Computed values

Compound & Symmetry & System & Functional & Result & experiment \\
\hline
orthorhombic FeCo$_{2}$B (iron cobalt boride) & #62 & -0.5% biaxial strain in the (100) plane & PBEsol & maximum first-shell bond length around cobalt 2.033 Å; lattice strain perpendicular to the (100) planes 0.728 % & - \\
TaNO & C2/m & - & HSE06 & calculated bandgap 3.4 eV & band gap 2.03 eV (powder, optical) \\
monoclinic C$_{7}$H$_{5}$P & #7 & -0.5% uniaxial strain along [010] & HSE06+D3 & maximum first-shell bond length around phosphorus 1.720 Å & - \\
tetragonal TaNbTe (tantalum niobium telluride) & #99 & - & MS2 & average DOS within approximately ±0.2 eV of the Fermi level 0.763 states/eV per atom & - \\
SrPd2SnP & I4mm & +1.2% biaxial strain in the (001) plane & r²SCAN & volume per atom 21 Å³ per atom & - \\
orthorhombic MgHgZnSe$_{3}$ (magnesium mercury zinc selenide) & #44 & - & PBEsol & volume per atom 26 Å³ per atom & - \\
LiTiIrSn & F-43m & on the lattice of LiHfIrSn & DD-PBE0 & calculated bandgap 1.2 eV & - \\
tetragonal SbOBr (antimony oxybromide) & #129 & +4.5% biaxial strain in the (001) plane & r2SCAN+D3(BJ) & volume per atom 20 Å³ per atom & - \\